Within PET-MAD-S 1.6 (machine-learned potential), AlBN2 (P-4m2, no. 115) (+1.5% biaxial strain parallel to (110)) (remark: without LO-TO splitting) is found to have a maximum zone-center phonon frequency (no LO-TO splitting) of 944 cm⁻¹.
BaCaMo4O8 (Amm2, no. 38) (uniaxial strain ε = +1.2% along [001]) was studied in PET-OMat-S (machine-learned potential) (remark: doubtful: it relaxed to a cell whose proportions differ from the given one's by over 8%; without LO-TO splitting), where its maximum zone-center phonon frequency (no LO-TO splitting) equals 585 cm⁻¹.
MgInBr2Cl (P4/mmm, no. 123) (uniaxial strain ε = +3% along [110]) was studied in SevenNet-0 (machine-learned potential) (remark: without LO-TO splitting), where its maximum zone-center phonon frequency (no LO-TO splitting) equals 284 cm⁻¹.
Rb2NaLiSe2 (P-4m2, no. 115) was studied in SevenNet-l3i5 (machine-learned potential) (remark: without LO-TO splitting), where its maximum zone-center phonon frequency (no LO-TO splitting) equals 253 cm⁻¹.
Within DFT (PBEsol), GaAl6P7 (R3m, no. 160) (remark: without LO-TO splitting) is found to have a maximum zone-center phonon frequency (no LO-TO splitting) of 479 cm⁻¹.
BaSe2S (P-421m) was studied in HISS (remark: without LO-TO splitting), where its maximum zone-center phonon frequency (no LO-TO splitting) equals 416 cm⁻¹.
Ta2CrMn2Fe (C2/m) was studied in DFT (PBEsol) (remark: without LO-TO splitting), where its maximum zone-center phonon frequency (no LO-TO splitting) equals 364 cm⁻¹.
MgLaCuP2 (P3m1, no. 156) was studied in r2SCAN meta-GGA (remark: without LO-TO splitting), where its maximum zone-center phonon frequency (no LO-TO splitting) equals 376 cm⁻¹.
Sc4Sb3Se (Pm-3m, no. 221) was studied in DFT (PBEsol) (remark: without LO-TO splitting), where its maximum zone-center phonon frequency (no LO-TO splitting) equals 245 cm⁻¹.
MoBr6 (P-31m) (at 4.5 GPa) was studied in r2SCAN+D3(BJ) (remark: without LO-TO splitting), where its maximum zone-center phonon frequency (no LO-TO splitting) equals 253 cm⁻¹.
Within rVV10, Pd5SnSe2 (I4/mmm) (+1.5% biaxial strain in the (001) plane) (remark: without LO-TO splitting) is found to have a maximum zone-center phonon frequency (no LO-TO splitting) of 199 cm⁻¹.
Within GFN1-xTB (tight binding), zinc-blende SiGe (uniaxial strain ε = +2.4% along [001]) (remark: without LO-TO splitting) is found to have a maximum zone-center phonon frequency (no LO-TO splitting) of 328 cm⁻¹. As measured, Si0.5Ge0.5 (diamond-type random alloy, Fd-3m) has a highest zone-centre phonon of 490 cm⁻¹ (film, 300 K, Raman scattering).
Within r2SCAN meta-GGA, HfPtCuIn (F-43m, no. 216) (remark: without LO-TO splitting) is found to have a maximum zone-center phonon frequency (no LO-TO splitting) of 155 cm⁻¹.
Within MACE-MPA-0 (machine-learned potential), MgHgO2 (R-3m, no. 166) (remark: without LO-TO splitting) is found to have a maximum zone-center phonon frequency (no LO-TO splitting) of 643 cm⁻¹.
Hg2Cd4SeTe5 (P3m1) (on the lattice of Hg2Zn4SeTe5) was studied in SOGGA (remark: without LO-TO splitting), where its maximum zone-center phonon frequency (no LO-TO splitting) equals 224 cm⁻¹.
Within r2SCAN meta-GGA, Au2CdSiSeTe3 (Cm, no. 8) (remark: without LO-TO splitting) is found to have a maximum zone-center phonon frequency (no LO-TO splitting) of 364 cm⁻¹.
Within DFT (PBEsol), BaMgZnGa2 (I-4m2, no. 119) (remark: without LO-TO splitting) is found to have a maximum zone-center phonon frequency (no LO-TO splitting) of 235 cm⁻¹.
Within r2SCAN+D3(BJ), WMo3SSe7 (P3m1, no. 156) (at 4.5 GPa) (remark: without LO-TO splitting) is found to have a maximum zone-center phonon frequency (no LO-TO splitting) of 450 cm⁻¹.
ZnSc2InN (P4/mmm, no. 123) was studied in N12 (remark: without LO-TO splitting), where its maximum zone-center phonon frequency (no LO-TO splitting) equals 400 cm⁻¹.
Within HSE06 hybrid DFT, Mo2CrMn3 (R-3m, no. 166) ((0001) in-plane biaxial strain of +1%, no out-of-plane cell relaxation) (remark: without LO-TO splitting) is found to have a maximum zone-center phonon frequency (no LO-TO splitting) of 316 cm⁻¹.
Within r2SCAN meta-GGA, K2AcSbS4 (P2/m, no. 10) (remark: without LO-TO splitting) is found to have a maximum zone-center phonon frequency (no LO-TO splitting) of 262 cm⁻¹.
sodium metaborate (I-42d, no. 122) was studied in DFT (PBEsol) (remark: without LO-TO splitting), where its maximum zone-center phonon frequency (no LO-TO splitting) equals 966 cm⁻¹.
BeHgCdTe3 (Imm2) (on the lattice of BeHgZnTe3) was studied in r2SCAN meta-GGA (remark: without LO-TO splitting), where its maximum zone-center phonon frequency (no LO-TO splitting) equals 450 cm⁻¹.
pilsenite (Bi4Te3) (R-3m) (at 1.5 GPa) was studied in rVV10 (remark: without LO-TO splitting), where its maximum zone-center phonon frequency (no LO-TO splitting) equals 130 cm⁻¹. Experiment gives Bi4Te3 (R-3m) a highest zone-centre phonon of 132.2 cm⁻¹ (film, 50 nm, Raman).
Ag2MnSiS3Se (Cm, no. 8) was studied in HSE06 hybrid DFT (remark: without LO-TO splitting), where its maximum zone-center phonon frequency (no LO-TO splitting) equals 502 cm⁻¹.
Within r2SCAN meta-GGA, barium digermanide (P-3m1, no. 164) (in the unit cell of BaSi2) (remark: without LO-TO splitting) is found to have a maximum zone-center phonon frequency (no LO-TO splitting) of 250 cm⁻¹.
Ga3AlPAs3 (Amm2, no. 38) was studied in HSE06 hybrid DFT (remark: without LO-TO splitting), where its maximum zone-center phonon frequency (no LO-TO splitting) equals 382 cm⁻¹.
Y2RuMg (P4/mmm, no. 123) was studied in HSE06 hybrid DFT (remark: without LO-TO splitting), where its maximum zone-center phonon frequency (no LO-TO splitting) equals 202 cm⁻¹.
Within DFT-LDA, SrInF6 (Fm-3m, no. 225) (remark: without LO-TO splitting) is found to have a maximum zone-center phonon frequency (no LO-TO splitting) of 538 cm⁻¹.
beryllium oxide (Pm-3n, no. 223) (at 15 GPa) was studied in r2SCAN meta-GGA (remark: without LO-TO splitting), where its maximum zone-center phonon frequency (no LO-TO splitting) equals 1120 cm⁻¹. Measurements on BeO (bromellite, P63mc) at ambient pressure find a highest zone-centre phonon of 1097 cm⁻¹ (Raman).
Within DFT (PBEsol), Au2HPS4 (P1, no. 1) (+2% biaxial strain parallel to (001)) (remark: without LO-TO splitting) is found to have a maximum zone-center phonon frequency (no LO-TO splitting) of 2479 cm⁻¹.
Within DFT (PBEsol), Ba2MgTe2I2 (I4/mmm, no. 139) (remark: without LO-TO splitting) is found to have a maximum zone-center phonon frequency (no LO-TO splitting) of 265 cm⁻¹.